{"formula": "Al2PAsO8", "sg": "Cmmm, #65", "xc": "DFT (r2SCAN)", "electron effective mass [mₑ]": 0.39}
{"formula": "In2AlP2N", "sg": "Cm", "xc": "DFT (r2SCAN)", "electron effective mass [mₑ]": 0.10}
{"formula": "Ba2MnTeO6", "sg": "Fm-3m, #225", "case": "ε_biax = -1.5% in the (001) plane", "xc": "MACE-MPA-0 (machine-learned potential)", "remark": "not the ground state", "lowest zone-center optical phonon frequency (negative if imaginary) [cm-1]": 87.92}
{"formula": "Zr2TiNb6", "sg": "Fmmm, #69", "xc": "DFT (PBEsol)", "remark": "doubtful: it relaxed to a cell whose proportions differ from the given one's by over 8%", "mean atomic volume [Å³ per atom]": 18}
{"formula": "GeHfO4", "sg": "Cmmm, #65", "lab value": "GeHfO4 (I41/a): volume 10.34 Å³/atom (diffraction)", "xc": "DFT (r2SCAN)", "mean atomic volume [Å³ per atom]": 11}
{"formula": "Al4GeO8", "sg": "C2/m, #12", "case": "+2% [100] uniaxial strain", "xc": "hybrid DFT (HSE06)", "calculated Eg [eV]": 5.9}
{"formula": "Co4Al3Ge", "sg": "P4/mmm", "case": "-3% biaxial strain in the (001) plane", "xc": "HISS", "calculated Eg [eV]": 0.0}
{"formula": "Cl3F", "sg": "Cmc21, #36", "case": "at p = 2 GPa", "xc": "TASK", "calculated Eg [eV]": 3.2}
{"formula": "Pt2Al3", "sg": "P-3m1, #164", "lab value": "formation enthalpy -475 kJ/mol (quoted from the de Boer and Pretorius compilations)", "xc": "PET-MAD-S 1.6 (machine-learned potential)", "formation energy from the elements [eV/atom]": -1.1}
{"formula": "magnesium telluride", "sg": "R-3m, #166", "case": "-2% [11-20] uniaxial strain", "xc": "r²SCAN+D3(BJ)", "lowest zone-center optical phonon frequency (negative if imaginary) [cm-1]": 62.42, "lattice thermal conductivity at 300 K, averaged over x, y and z [W/(m·K)]": 7.130, "lattice thermal conductivity perpendicular to the c axis at 300 K [W/(m·K)]": 9.898, "lattice thermal conductivity parallel to c (300 K) [W/(m·K)]": 1.594, "direction-averaged lattice contribution to the thermal conductivity at 300 K with every element isotopically pure [W/(m·K)]": 7.339}
{"formula": "O3-sodium cobalt oxide", "case": "ε_biax = +2% in the (0001) plane", "xc": "PET-MAD-S 1.6+D3(BJ) (machine-learned potential)", "E(ε) − E(0) [meV/atom]": 8.601, "average in-plane normal stress (+ tensile, − compressive) [GPa]": 7.344}
{"formula": "ordered In0.75Ga0.25Se", "sg": "R3m, #160", "case": "+1.6% [11-20] uniaxial strain", "xc": "r²SCAN+D3(BJ)", "unit-cell parameter a [angstrom]": 3.954, "lattice constant c [angstrom]": 49.94, "crystal density [g/cm³]": 5.325, "mean nearest-neighbour distance [angstrom]": 2.598, "shortest Ga–X distance (X in the first shell) [angstrom]": 2.515, "maximum distance from Ga to its first-shell neighbors [angstrom]": 2.616}